DFT results

According to MACE-MPA-0 (machine-learned potential), Sn4GeC3 (P-43m) has a formation energy of 0.69 eV per atom.
At the PBE+D3(BJ) level, fluorite CaF2 ((001)-plane biaxial strain: -1%) shows an energy relative to the unstrained cell of 1.643 meV/atom and a mean in-plane stress, positive in tension of -1.872 GPa.
At the HSE06@PBE level, CdCsI2Br (Pmmm) (+1.2% [010] uniaxial strain) shows a theoretical band gap of 2.19 eV.
At the HSE06@PBE level, TaLi2SbO6 (P4/m) (under an applied pressure of 12 GPa) shows a theoretical smallest direct gap of 4.424 eV.
At the DFT-PBE level, Sn2GeC5 (Pmm2) (remark: doubtful: it includes the strain energy of another functional's geometry) shows a formation energy of 0.68 eV per atom.
At the HSE06@PBE level, InKCs2I6 (Fm-3m) shows a theoretical band gap of 2.14 eV.
According to DFT (LDA), TiNbSr2O6 (P4/mmm) ([110], [001] shear strain component = +6.75%) has a mean distance to the nearest neighbour of 2.095 Å, a shortest distance from O to its first shell of neighbours of 1.947 Å and a longest distance from O to its first shell of neighbours of 1.981 Å.
According to DFT-PBE, Al6Cu2NiMn3 (P2/m) (under an applied pressure of 4.5 GPa) has a density of states within about 0.4 eV of the Fermi level of 0.457 states/eV per atom, a spin polarisation near the Fermi level of -20.46 % and a largest spin moment on one atom of 2.062 μB.
Experiment gives Mo0.25W0.75S2 (alloy, P63/mmc) a band gap of 2.27 eV (1 layer, 300 K, scanning tunnelling spectroscopy). According to DFT-r2SCAN, MoW3S8 (Imm2) has a theoretical smallest direct gap of 1.658 eV.
According to DFT-PBE, AlGa2 (I4/mmm) has a theoretical band gap of 0.00 eV.
According to DFT-r2SCAN, Ga2In2SeTe3 (Fmm2) ((100)-plane biaxial strain: -1.5%) has an energy relative to the unstrained cell of 1.862 meV/atom and a mean in-plane stress, positive in tension of -0.619 GPa.
At the HSE06@PBE level, BiLi2AsF12 (P-1) shows a theoretical band gap of 4.92 eV.
In the lab, ZnSe0.5Te0.5 (alloy, F-43m) shows a band gap of 2.3 eV. At the HSEsol level, Zn2SeTe (P3m1) shows a theoretical smallest direct gap of 1.406 eV.
According to DFT-r2SCAN, TiSi (Cmmm) ((010)-plane biaxial strain: -0.8%) has a density of states within about 0.2 eV of the Fermi level of 0.526 states/eV per atom, an energy relative to the unstrained cell of 1.580 meV/atom and a mean in-plane stress, positive in tension of -1.819 GPa.
According to DFT-PBE, Ce2RuAlO6 (I4/m) has a volume of 11.5 Å³ per atom.
According to DFT-PBEsol, Cu9AlPt2 (P4/mmm) has a formation energy of -0.15 eV per atom.